PET-MAD-S 1.6+D3(BJ) (machine-learned potential) predicts that ordered ScIn$_{0.5}$Ga$_{0.5}$BN$_3$ (space group C2, monoclinic) has a volume of 10.9 Å³/atom.
SevenNet-l3i5 (machine-learned potential) gives ordered Si$_{0.5}$Ge$_{0.25}$Sn$_{0.25}$ (space group Pmm2, orthorhombic) (-2.4% (001) biaxial strain) a volume of 23.9 Å³/atom.
PET-OMAD-S+D3(BJ) (machine-learned potential) gives InGaSSe (space group P-6m2) (-1.5% biaxial strain in the (0001) plane) a volume of 23.1 Å³/atom.
PBE+D3 predicts that copper indium ditelluride (space group I$\bar{4}$2d, tetragonal) has a volume of 29.9 Å³/atom. Measurements on it find a volume of 29.33 Å³/atom (diffraction).
PET-OMat-S (machine-learned potential) predicts that Ba3ZrTi2O9 (space group P4mm) has a volume of 14.0 Å³/atom.
PET-MAD-S 1.6 (machine-learned potential) gives ordered InTe$_{0.5}$S$_{0.5}$ (space group Fmmm, orthorhombic) (-1% (100) biaxial strain) a volume of 29.5 Å³/atom.
PBE gives Al3NP2 (space group P3m1) a volume of 17.2 Å³/atom.
PET-OMAD-S (machine-learned potential) predicts that Zn$_7$SSe$_6$ (space group Imm2, orthorhombic) (ε_[100] = +1.2%, uniaxial) has a volume of 22.0 Å³/atom.
PBEsol gives Zr$_3$PbBa$_2$O$_9$ (space group P4/mmm, tetragonal) (P = 2.5 GPa) a volume of 14.3 Å³/atom.
rev-vdW-DF2 predicts that demicheleite-(I) (bismuth thioiodide) (space group Pnma, orthorhombic) (ε_[100] = -4.5%, uniaxial) has a volume of 30.2 Å³/atom. As measured, unstrained BiSI (Pnma) has a volume of 29.62 Å³/atom (diffraction).
MACE-MPA-0 (machine-learned potential) predicts that MgCaLi$_2$AsPO$_8$ (space group P3, trigonal) has a volume of 11.3 Å³/atom.
r2SCAN predicts that 3C-barium ruthenium trioxide (P = 6 GPa) (remark: doubtful) has a volume of 12.6 Å³/atom. Experimentally, BaRuO3 (R-3m) at ambient pressure has a volume of 13.78 Å³/atom (diffraction).
PET-OMAD-S (machine-learned potential) predicts that tetragonal γ-lithium aluminium oxide (+1% (001) biaxial strain) has a volume of 10.6 Å³/atom. Measurements on unstrained LiAlO2 (P41212) find a volume of 10.52 Å³/atom (diffraction).
PBE predicts that hcp aluminium has a volume of 16.6 Å³/atom. As measured, Al (Fm-3m) has a volume of 16.41 Å³/atom (diffraction).
r2SCAN predicts that rutile TiO2 (space group P42/mnm) (+0.5% biaxial strain in the (001) plane) has a volume of 10.5 Å³/atom. Experiment gives unstrained TiO2 (P42/mnm) a volume of 10.39 Å³/atom (300 K, diffraction).
CHGNet 0.3.0 (machine-learned potential) gives Al$_2$PtTi (space group Fm$\bar{3}$m, cubic) (P = 4.5 GPa) a volume of 14.5 Å³/atom.
PBEsol gives lanthanum hexaboride (space group Pm$\bar{3}$m, cubic) (P = 7.5 GPa) a volume of 9.7 Å³/atom. When LaB6 (Pm-3m) at ambient pressure is measured, the volume is 10.26 Å³/atom (diffraction).
PBEsol predicts that fcc palladium has a volume of 14.6 Å³/atom. Experimentally, it has a volume of 14.75 Å³/atom (diffraction).
r2SCAN predicts that Ni$_3$PtGe$_4$ (space group Pmc2$_1$, orthorhombic) has a volume of 14.1 Å³/atom.
r2SCAN+rVV10 gives TiSSe (space group C2/m) a volume of 20.7 Å³/atom.
revPBE predicts that cadmium tin diarsenide (space group R$\bar{3}$m, rhombohedral) has a volume of 24.4 Å³/atom.
PBEsol predicts that L12 YAl3 (space group Pm-3m) has a volume of 18.8 Å³/atom.
PBEsol gives Cu$_2$AgPt (space group P2/m, monoclinic) (+1% (001) biaxial strain) a volume of 14.0 Å³/atom.
PBE gives chalcopyrite CuAlSe2 (space group I-42d) (-1.5% biaxial strain in the (001) plane) a volume of 22.0 Å³/atom. When unstrained CuAlSe2 (I-42d) is measured, the volume is 21.54 Å³/atom (diffraction).